Simulation summary

| Compound | Space group | Case | experiment | Theory | Remark | Result |
|---|---|---|---|---|---|---|
| ordered Ta0.25Nb0.75Ru | P4/mmm | - | - | PET-OMAD-S (machine-learned potential) | - | K0 231 GPa |
| MnCu2Al Heusler alloy(110) | Fm-3m | 6.2 Å slab | - | HSE06 hybrid DFT | doubtful | electron spin polarization in an energy window around EF -3.88 % |
| SnSe | P21/m | isolated sheet, number of layers: 4 | - | EV93 | doubtful: the cells may differ in a second way, such as a distortion that only some of them made, so their differences needn't come from the stated change | effective mass of electrons 1.19 m_e |
| Au5Sn | R32 | point defect Co_Sn, sublattice concentration 1/4 | - | rev-vdW-DF2 | - | electron spin polarization in an energy window around EF -25.67 %; total spin magnetic moment of the cell 1.985 μ_B; largest local magnetic moment (spin contribution) 1.856 μ_B |
| BaYAgSe3(110) | Cmcm | 8.1 Å slab | - | HSE12s | - | theoretical band-gap energy 2.70 eV |
| WRh3Al2 | P4/mmm | - | - | optPBE-vdW | - | average DOS within approximately ±0.4 eV of the Fermi level 0.415 states/eV per atom |
| Mo2GaC MAX phase | P63/mmc | point defect Hf_Mo, sublattice concentration 1/16 | - | DFT (PBEsol) | - | substitutional energy -1.32 eV |
| Sc3Hf2NbN6(010) | C2/m | 14.1 Å slab | - | HSE06 hybrid DFT | doubtful: it includes the strain energy of another functional's geometry | surface energy 3.05 J m⁻² |
| ordered EuAgP0.5As0.5 | P-6m2 | neutral point defect V_Ag (next to 3 P), calculated in a cell of 24 atoms | - | DFT (PBEsol) | - | mean outward relaxation of the nearest neighbours around the defect -0.017 Å; largest displacement magnitude among host-lattice atoms 0.104 Å |
| CdS | Pmmn | - | CdS (P63mc): band gap 2.5 eV (298 K) | SCAN | - | theoretical band-gap energy 1.53 eV |
| ordered Cr3Sn0.5Si0.5 | Pm-3 | - | - | HISS | - | average DOS within approximately ±0.4 eV of the Fermi level 0.484 states/eV per atom; energy relative to the composition-weighted average of Cr3Si and Cr3Sn in their Pm-3n forms 10.10 meV per atom |
| Fr2Sb2As | Fmmm | - | - | DFT (PBEsol) | - | enthalpy of formation -0.30 eV per atom |
| Ca2PtPd | P4/mmm | - | - | r2SCAN meta-GGA | - | average DOS within approximately ±0.4 eV of the Fermi level 0.280 states/eV per atom |
| Mn2Rh9Cu | P4/mmm | - | - | r2SCAN meta-GGA | - | a-axis length 3.785 Å; unit cell dimension c 11.39 Å |
| Au4Ag5In(100) | C2/m | 21.7 Å slab | - | r2SCAN meta-GGA | - | mean NN distance 2.857 Å; separation of the film's two opposite outermost atomic planes 20.33 Å; shortest nearest-neighbor distance 2.791 Å |
| monoclinic ZrO2 | P21/c | point defect Mg_Zr, sublattice concentration 1/8 | - | r2SCAN-L | - | total spin magnetic moment of the cell 2 μ_B; largest local magnetic moment (spin contribution) 0.607 μ_B |
| CaCuPtO4 | Imma | - | - | TPSS | - | largest local magnetic moment (spin contribution) 0.578 μ_B |
| CaLaPdCu | F-43m | point defect Sr_La, sublattice concentration 1/8 | - | DFT (PBEsol) | - | average DOS within approximately ±0.4 eV of the Fermi level 0.621 states/eV per atom |
| Nb2MoGa2(100) | P4/mbm | 13.5 Å slab | - | HISS | - | average DOS within approximately ±0.2 eV of the Fermi level 0.408 states/eV per atom |
| TaNbN(010) | P21/m | 6.2 Å slab | - | r2SCAN meta-GGA | - | surface energy 2.82 J m⁻² |
| ordered Cu2Te0.5Se2.5 | Pmmn | point defect Bi_Se (next to 4 Cu), sublattice concentration 1/20 | - | HSE06 hybrid DFT | doubtful: it includes the strain energy of another functional's geometry | substitutional energy 0.78 eV |
| Cu4O3 | I41/amd | - | ordered moment 0.46 μB (single crystal, for Cu, single-crystal neutron diffraction) | r2SCAN+rVV10 | - | average DOS within approximately ±0.4 eV of the Fermi level 0.163 states/eV per atom; electron spin polarization in an energy window around EF -8.81 %; largest local magnetic moment (spin contribution) 0.627 μ_B |
| ordered RuGe0.2Si0.8 | P4/mmm | - | - | r2SCAN meta-GGA | - | a-axis length 2.932 Å; unit cell dimension c 14.70 Å; D_calc 9.068 g/cm^3; mean NN distance 2.531 Å; shortest nearest-neighbor distance 2.519 Å |
| MgBeSe2(010) | Cm | 9.6 Å slab | - | HSE06 hybrid DFT | - | mean NN distance 2.286 Å; separation of the film's two opposite outermost atomic planes 8.245 Å; shortest nearest-neighbor distance 2.140 Å |